When CoLaO2Se (Pmm2, orthorhombic) is calculated with CHGNet 0.3.0 (machine-learned potential) (remark: doubtful: it relaxed to a cell whose proportions differ from the given one's by over 8%; without LO-TO splitting), the highest zone-center phonon frequency is 496 cm-1.

When tiemannite (HgSe) (-0.75% (001) biaxial strain) is calculated with Stillinger-Weber (force field) (remark: without LO-TO splitting), the highest zone-center phonon frequency is 218 cm-1. When unstrained HgSe (F-43m) is measured, the highest zone-centre phonon is 133 cm⁻¹ (90 K, Raman scattering).

When a two-dimensional crystal of NiSb2Te4 (+3% in-plane biaxial strain) is calculated with PET-OMat-S (machine-learned potential), the energy relative to the unstrained cell is 11.66 meV/atom and the mean in-plane stress, positive in tension is 2.777 N/m.

We ran PBEsol on Pb2CGe (Cm, monoclinic) (-2% (100) biaxial strain) and found that its lattice constant a is 14.09 Å, its lattice constant b is 3.549 Å, its lattice constant c is 11.24 Å, its density is 8.941 g/cm³, its mean distance to the nearest neighbour is 2.407 Å and its shortest distance from C to its first shell of neighbours is 2.227 Å.

We ran SevenNet-0 (machine-learned potential) on Mg3SeTe2 (Imm2, orthorhombic) and found that its volume is 31.6 Å³/atom.

When Ti2ZrHfSi8 (Amm2, orthorhombic) (+2% (001) biaxial strain) is calculated with PBE, the density of states within about 0.4 eV of the Fermi level is 0.298 states/eV per atom.

We ran PBE on PdCo2RuGe2 (P-6m2) (at 20 GPa) (remark: doubtful) and found that its net magnetic moment is 0.00 μB/atom.

When Ni2Ti2HfSi3 (Pm, monoclinic) is calculated with vdW-DF, the formation energy is -0.34 eV/atom.

We ran PBEsol on Pt2Si3 (P63/mmc, hexagonal) (+0.8% (0001) biaxial strain) and found that its density of states within about 0.2 eV of the Fermi level is 0.311 states/eV per atom.

When CuAgCo2 (P-6m2, hexagonal) (at the lattice parameters of Co2AgAl) is calculated with PBE (remark: doubtful), the net magnetic moment is 0.84 μB/atom.

We ran r²SCAN on TaYLi (P63/mmc, hexagonal) and found that its density of states within about 0.2 eV of the Fermi level is 1.117 states/eV per atom.

When Al2PAs (P-4m2, tetragonal) is calculated with PET-OMAD-S (machine-learned potential), the formation energy is -0.49 eV/atom.

When SnMgSiO5 (Amm2, orthorhombic) (+2.4% axial strain in the [001] direction) is calculated with r²SCAN, the energy relative to the unstrained cell is 4.124 meV/atom and the uniaxial stress, positive in tension is 4.888 GPa.

We ran PBEsol on Mo2W2Ta (C2/m, monoclinic) (+1.6% (001) biaxial strain) and found that its density of states within about 0.2 eV of the Fermi level is 0.439 states/eV per atom, its energy relative to the unstrained cell is 10.86 meV/atom and its mean in-plane stress, positive in tension is 6.862 GPa.

We ran PBEsol on Al3Co3NbTi (R-3m, rhombohedral) and found that its volume is 13.2 Å³/atom.

We ran PBEsol on AlGaInSb3 (Imm2, orthorhombic) and found that its longest distance from Al to its first shell of neighbours is 2.679 Å.

We ran RPBE on Al2GaIn3N6 (P3m1, trigonal) and found that its hole mass (harmonic mean over directions) is 0.410 m_e.

When cubic Sr2Si (Fm-3m) is calculated with GW (G₀W₀@PBEsol), the calculated smallest direct gap is 0.823 eV.

We ran HSE06@PBE on Zn3HgS4 (Pm, monoclinic) (at a pressure of 4.5 GPa) and found that its calculated smallest direct gap is 2.422 eV.

When GaSc4N5 (I4/mmm, tetragonal) is calculated with PBE, the formation energy is -1.50 eV/atom.

We ran optB88-vdW on Mn2STe (P3m1) and found that its largest spin moment on one atom is 4.066 μB.

When Ni2GeO4 (Fd-3m, cubic) (-1.6% (001) biaxial strain) is calculated with PBEsol, the net magnetic moment is 0.57 μB/atom.

We ran rev-vdW-DF2 on MgSn2S3 (P4/nmm, tetragonal) and found that its formation energy is -0.70 eV/atom.

When TeSbBr (P-6m2, hexagonal) is calculated with rev-vdW-DF2, the volume is 29.0 Å³/atom.

We ran revPBE on a two-dimensional crystal of GaBiS3 and found that its calculated band gap is 1.66 eV.

We ran PBEsol on rutile GeO2 (at a pressure of 6 GPa) (remark: without LO-TO splitting) and found that its highest zone-center phonon frequency is 849 cm-1. As measured, GeO2 (rutile-type, P42/mnm) at ambient pressure has a highest zone-centre phonon of 873 cm⁻¹ (300 K, micro-Raman spectroscopy).

We ran HSE06 on AlSc2N3 (P-3m1, trigonal) (+2% axial strain in the [11-20] direction) and found that its calculated smallest direct gap is 2.474 eV.

When SnGe3TeSe3 (Pm) (+0.8% biaxial strain in the (001) plane) is calculated with rVV10 (remark: doubtful), the mean electron effective mass is 0.39 m_e.

We ran PBEsol on Zn3MgO4 (P3m1, trigonal) (+1% (0001) biaxial strain) (remark: without LO-TO splitting) and found that its highest zone-center phonon frequency is 576 cm-1.

When SnSi4Ge5 (Cm, monoclinic) is calculated with LDA (remark: doubtful: it includes the strain energy of another functional's geometry), the formation energy is 0.04 eV/atom.

When diamond-cubic Ge (Fd-3m, cubic) is calculated with PBEsol+D3(BJ), the calculated smallest direct gap is 0.150 eV.

We ran HSE06@PBE on ilmenite NbLiO3 ((0001) plane strained biaxially by -2.25%, remaining dimensions unchanged) and found that its calculated band gap is 5.83 eV. In experiments on unstrained NbLiO3 (R3c), the optical gap is 3.8 eV (single crystal, onset of fundamental absorption, approximate).